Simulation summary

formula  space group  case  measured  theory  remark  result
wurtzite CdSe  P63mc  -  a = 4.3, c = 7.01 Å (wurtzite, 300 K)  OFR2  -  lattice constant a 4.302 Å; lattice constant c 7.018 Å
jeppeite (K2Ti6O13)  C2/m  on the r2SCAN structure  band gap = 3.5 eV (powder)  LC-ωPBE  -  calculated least direct gap 10.00 eV
NaInTe2  I4/mcm  -  a = 8.33 Å  DFT (r2SCAN)  -  lattice constant a 8.374 Å; lattice constant c 7.247 Å
Bi4GeTe7  P-3m1  -  band gap = 0.22 eV (0 K, intrinsic conductivity against temperature)  vdW-DF3-opt2  -  calculated least direct gap 0.38 eV
tetragonal BiOBr  P4/nmm  -  -  DFT (LDA)  the highest of several in any direction  LO phonon at Γ 517 cm⁻¹
L12 FePt3  Pm-3m  -  a = 3.87 Å  OFR2  -  lattice constant a 3.863 Å
α-Hf  -  -  volume = 22.38 Å³/atom (diffraction)  SCAN  -  volume 21.5 Å³ per atom
antifluorite Mg2Ge  Fm-3m  -  shear modulus = 46.9 GPa (single crystal, isotropic average of measured single-crystal elastic constants), C11 = 117.9 GPa (sound velocities), C12 = 23 GPa (sound velocities)  DFT (LDA)  -  isotropic shear modulus 47.6 GPa; isotropic Young's modulus 111 GPa; isotropic Poisson's ratio 0.171; elastic constant C11 120 GPa; elastic constant C12 24.6 GPa; elastic constant C13 24.6 GPa
rhombohedral TiF3  R-3c  -  -  SCAN  -  spin moment of Ti 0.72 μB
Hg2SO4  P2/c  -  a = 6.28, b = 4.427, c = 8.367 Å (X-ray diffraction, on the paper's own axes)  HSEsol  -  lattice constant a 6.249 Å; lattice constant b 4.475 Å; lattice constant c 8.342 Å; cell angle β 92.69 degrees
alpha-Sr3(PO4)2  R-3m  -  -  vdW-DF-cx  -  isotropic shear modulus 50.8 GPa; isotropic Young's modulus 129 GPa; isotropic Poisson's ratio 0.274; elastic constant C11 158 GPa; elastic constant C12 62.1 GPa; elastic constant C13 54.3 GPa
ZrTe3O8  Ia-3  -  a = 11.308 Å (293 K, diffraction)  BLYP  -  lattice constant a 11.859 Å